First-principles data

At the DFT (r2SCAN) level, InFe in P6/mmm (spins parallel) shows a magnetization M of 1.18 μ_B/atom.

According to MS1, TiHfYKO6 in F-43m (at 2 GPa) has a V/N of 12.5 A^3/atom.

According to DFT (PBEsol), Sn3Ni3Ag in Cm has a density of states N(E) averaged over approximately EF ± 0.2 eV of 0.453 states/eV per atom.

At the DFT (r2SCAN) level, Ga2TaO4 in Imma shows a ρ_calc of 6.502 g/cc, an average nearest-neighbor distance of 2.064 Å, a unit cell dimension a of 6.067 Å, a lattice parameter b of 7.182 Å, a cell length c of 9.011 Å and a mean bond length between the Ta site and its 6 nearest neighbours of 2.010 Å.

At the DFT (r2SCAN) level, CuInSrS2Se in Cmcm shows a formation energy from the elements of -1.12 eV per atom.

At the DFT (PBEsol) level, SnMgSe2 in C2/m shows a V/N of 23.6 A^3/atom.

According to DFT (PBEsol), Mo2Ca3O7 in I4/mmm (on the lattice of Ca3Mn2O7) has a density of states N(E) averaged over approximately EF ± 0.4 eV of 0.332 states/eV per atom.

According to PET-OMat-S (machine-learned potential), CdMnPbF6 in P312 has a minimum optical phonon frequency ω_min at the Γ point (imaginary modes negative) of 67.50 1/cm.

According to DFT (LDA), PbHfSiO5 in C2/c (+1.5% biaxial strain in the (100) plane, other dimensions held) has a calculated bandgap energy of 3.37 eV.

At the vdW-DF-cx level, IrFe4Ti in F-43m (+1.2% uniaxial strain along [001]) shows a density of states N(E) averaged over approximately EF ± 0.2 eV of 1.205 states/eV per atom, a spin polarization near the Fermi level of -11.43 % and a largest atomic spin magnetic moment of 1.675 Bohr magnetons.

At the DFT (r2SCAN) level, FeCaSb2 in P4/nmm (at 3 GPa) shows a V/N of 23.3 A^3/atom.

At the SevenNet-0 (machine-learned potential) level, Zn2MnPbBaAs2O2 in I4mm (remark: without LO-TO splitting) shows a top zone-centre optical mode of 360 1/cm.

At the HSE06+D3(BJ) level, C4H5N3O5 in P-1 shows a calculated bandgap energy of 3.66 eV.

At the DFT (PBEsol) level, ordered Ga0.2Al0.8As0.8Sb0.2 in Imm2 (+0.75% biaxial strain in the (001) plane) shows a V/N of 24.2 A^3/atom.

According to PBEsol+DMFT, MnNi3Pt in I4mm (on the lattice of MnNi3Co) has a largest screened d-shell local moment in the paramagnetic phase of 3.003 Bohr magnetons and a highest instantaneous on-site magnetic moment of the d electrons of 3.288 Bohr magnetons.

According to MACE-MPA-0 (machine-learned potential), Co2Si in Fm-3m has a V/N of 12.3 A^3/atom. Measurements on Co2Si (Pnma) find a volume of 10.89 Å³/atom (diffraction).

According to DFT (r2SCAN), Cr8V3Ti in P-4m2 (remark: doubtful: a missing or small moment may come from starting with too little spin, or none) has a formation energy from the elements of 0.18 eV per atom.

According to SCAN, Hf3Si5C8 in P3m1 (remark: doubtful: it includes the strain energy of another functional's geometry) has a formation energy from the elements of -0.17 eV per atom.

According to evGW0@PBEsol, Na5AuAs2 in R-3m has a calculated bandgap energy of 0.94 eV.

According to DFT (r2SCAN), Ru2Zr3Si4 in C2/m has a density of states N(E) averaged over approximately EF ± 0.2 eV of 0.449 states/eV per atom.

At the DFT (r2SCAN) level, Al3Ti2Hf2 in P6/mmm (-1.5% uniaxial strain along [1-100]) shows a density of states N(E) averaged over approximately EF ± 0.2 eV of 0.449 states/eV per atom, a strain energy per atom of 3.220 meV atom⁻¹ and a uniaxial stress (tension positive) of -3.683 GPa.

At the PET-OMat-S (machine-learned potential) level, Ru2Mo2W in I4mm shows a B0 of 237 GPa.

At the DFT (r2SCAN) level, Pb4SSe2Te in F222 (+3% biaxial strain in the (110) plane) shows a unit cell dimension a of 9.090 Å, a lattice parameter b of 8.637 Å, a cell length c of 12.81 Å, a ρ_calc of 7.568 g/cc, an average nearest-neighbor distance of 3.098 Å and a smallest first-neighbour distance of sulfur of 3.074 Å.

At the r2SCAN+D4 level, C5H8N4O4 in Cc (at 6 GPa) shows a conduction-band effective mass of 3.29 m_e.